Simulation summary

At the AM05 level, chalcopyrite MnGeAs$_{2}$ shows a V/N of 23 Å³/atom.

At the rev-vdW-DF2 level, CuBa₂TeO₆ (space group C2/m) shows a V/N of 14 Å³/atom. As measured, CuBa2TeO6 (I4/m) has a volume of 13.50 Å³/atom (diffraction).

According to DFT-LDA, scheelite-type BaMoO$_{4}$ has a V/N of 16 Å³/atom. Experiment gives it a volume of 16.67 Å³/atom (298 K, diffraction).

At the HSE level, KY(TeO3)2 (space group Pnma) shows a calculated bandgap energy of 4.4 eV.

According to HSE06+D3, USi$_{2}$ (space group I4$_{1}$/amd) has a V/N of 18 Å³/atom. In the lab, USi2 (I41/amd) shows a volume of 18.14 Å³/atom (diffraction).

At the LAK level, columbite-type CaNb$_{2}$O$_{6}$ shows an a-axis lattice constant of 15.058 Å, a b-axis length of 5.845 Å and a lattice parameter c of 5.248 Å. In experiments on it, a = 14.986, b = 5.748, c = 5.225 Å (powder, X-ray diffraction, on the paper's own axes).

According to vdW-DF-cx, α-Cr has a v$_{L}$ of 7.27 km/s, a v$_{T}$ of 4.18 km/s and a θ$_{D}$ of 610 K. As measured, it has a longitudinal speed of sound of 6.608 km/s (polycrystal, 293 K), a transverse speed of sound of 4.005 km/s (polycrystal, 293 K) and a Debye temperature of 610 K.

At the OFR2 level, HgSb4S8 (space group C2/c) shows an a-axis lattice constant of 21.752 Å, a b-axis length of 3.902 Å, a lattice parameter c of 30.251 Å and an interaxial angle β of 104.06 °.

According to RPBE, perovskite NaMnF$_{3}$ has an elastic stiffness c33 of 80.3 GPa, an elastic stiffness c44 of 20.9 GPa and an elastic stiffness c66 of 23.0 GPa.

At the revPBE level, Sr$_{5}$Nb$_{4}$O$_{15}$ (space group P$\bar{3}$c1) shows an a-axis lattice constant of 5.745 Å and a lattice parameter c of 23.447 Å. Measurements on it find a = 5.655 Å (powder X-ray diffraction).

At the vdW-DF-cx level, Ni$_{2}$ZrSn (space group Fm$\bar{3}$m) shows an E$_{f}$ of -0.6 eV/atom.

At the GGA-PBEsol level, cristobalite-type BPO4 (space group I-4) shows an E$_{f}$ of -2.4 eV/atom.